Simulation summary

Ti₃RuZn₂(110) surface (space group P4/mmm), slab thickness = 10.9 Å by HISS => density of states within about 0.2 eV of the Fermi level 0.506 states/eV per atom
LaRhSn₃(100) surface (space group I4mm), slab thickness = 9.5 Å by PBEsol => work function 4.16 eV
Sn₃SiO₈ (space group Immm) by PBEsol => hole mass (harmonic mean over directions) 1.376 m_e, shear modulus (Hill average) 90.27 GPa, Young's modulus (Hill average) 236.1 GPa, Poisson's ratio (Hill average) 0.308, longitudinal speed of sound in a polycrystal 7.128 km/s, transverse speed of sound in a polycrystal 3.756 km/s
Rh₄Co₆NiRu (space group P1̄) by SevenNet-l3i5 (machine-learned potential) => bulk modulus 233 GPa
NiPdSi (space group P-62m) by LDA => formation energy -0.59 eV/atom
BiRu₃O₆ (space group R3), neutral oxygen vacancy (4-fold site), 30 atoms per supercell by r2SCAN => mean outward shift of the defect site's first shell of neighbours -0.202 Å, largest shift of a host atom 0.571 Å
tetragonal Fe₂B (space group I4/mcm) by r2SCAN+rVV10 => density of states within about 0.4 eV of the Fermi level 0.465 states/eV per atom, spin polarisation near the Fermi level -43.19 %, largest spin moment on one atom 2.479 μB; vs expt.: ordered moment 1.9 μB (tetragonal CuAl2-type, for Fe)
RhNiCu4 (space group P4/mmm) by r2SCAN => volume 11.8 Å³/atom
Ga₄As₃Sb (space group Pm) by HSE06 => theoretical band gap 0.53 eV; vs expt.: GaAs0.75Sb0.25 (alloy, F-43m): band gap 1.08 eV (film, 300 K, photoemission)
InGaS2 (space group C2/c) by B1WC => theoretical band gap 1.00 eV
Al₃PAsSb (space group P1), neutral aluminum vacancy (site 1 of 6), supercell size: 48 atoms, reference: pure elements by PBEsol (remark: doubtful) => formation energy 3.53 eV
Mn₅Co(101̄0) surface (space group P6̄2m), slab thickness = 3.7 Å by PBEsol (remark: doubtful) => work function 4.11 eV
Ti₅In (space group P6̄2m), neutral titanium vacancy (next to 2 In and 10 Ti), 36 atoms per supercell by r2SCAN+SOC => density of states within about 0.4 eV of the Fermi level 1.018 states/eV per atom
GaVO₄(110) surface (space group Cmcm), slab thickness = 9.2 Å by r2SCAN => theoretical band gap 0.62 eV
MgCd2Hg4Te7 (space group P1), Al substituting for Hg (site 2 of 4), 1 in 8 by r2SCAN-L (remark: doubtful) => substitution energy -0.34 eV
Mo2S2SeTe (space group Cm) by MACE-MPA-0+D3(BJ) (machine-learned potential) => bulk modulus 54 GPa
Zr₂Ti₂VN₅ (space group R3̄m) by r2SCAN+SOC (remark: doubtful: the cell's symmetry or starting geometry may have kept it from a lower structure) => density of states within about 0.4 eV of the Fermi level 0.486 states/eV per atom
TbSeO3Cl (space group Pnma), (010) surface, 7.0 Å film by HSE06 => ionization energy 8.12 eV
Ba2YO3F (space group P4/nmm), (100) surface, 8.7 Å film by PBEsol => ionization energy 3.73 eV
PtS₂, iron at the platinum position in a sheet, 25% Fe substitution by PBEsol+U+SOC (remark: doubtful) => work function 5.61 eV
RuCuAl₃ (space group I4mm) by PBEsol => density of states within about 0.4 eV of the Fermi level 0.319 states/eV per atom
NbCo₃Al₂ (space group P4/mmm) by r2SCAN+rVV10 => volume 12.0 Å³/atom
Hf₂ZnN, (112̄0) slab, thickness ≈ 10 Å, indices referred to the ordered cell, Mn substituted for the outermost Zn by HSE06 (remark: doubtful) => work function 3.17 eV
MgY₃Ir₂(101) surface (space group P4/mmm), slab thickness = 9.9 Å by HSE06 => density of states within about 0.2 eV of the Fermi level 0.577 states/eV per atom
Pb3O4 (space group Pbam), Gd substituting for Pb (site 1 of 2), 1 in 12 by r2SCAN (remark: doubtful) => net spin moment of the cell 6.345 μB, largest spin moment on one atom 6.902 μB
Ga2Al4N3P3 (space group Cm), neutral N vacancy (site 2 of 3), 24-atom cell, from the pure elements by HSE06 (remark: doubtful: it includes the strain energy of another functional's geometry) => formation energy 3.58 eV
Na₃Li₂RuO₄ (space group C2) by r2SCAN => net magnetic moment 0.30 μB/atom
Ru₂PtCuAl₂(100) surface (space group Cmmm), slab thickness = 8.3 Å by PBEsol => density of states within about 0.2 eV of the Fermi level 1.037 states/eV per atom
Zr₇C₃N₄ (space group Cm), fluorine at the nitrogen position (site 2 of 4), on 1 of 12 sublattice sites by r2SCAN+rVV10 => density of states within about 0.4 eV of the Fermi level 0.249 states/eV per atom
NiSe (space group P3̄m1), neutral nickel vacancy, 36 atoms per supercell by r2SCAN+rVV10 => density of states within about 0.4 eV of the Fermi level 0.843 states/eV per atom
LaRu2GeN (space group Cmcm), (100) surface, 5.9 Å film by r2SCAN => mean distance to the nearest neighbour 2.145 Å, distance between the film's outermost nuclei 4.155 Å, shortest distance between two atoms 1.800 Å
Mn₁₂Ge₅ (space group R32), neutral germanium vacancy (11-fold site), 34 atoms per supercell by r2SCAN+rVV10 => density of states within about 0.4 eV of the Fermi level 0.653 states/eV per atom, spin polarisation near the Fermi level -46.75 %, net spin moment of the cell 85.5 μB, largest spin moment on one atom 3.906 μB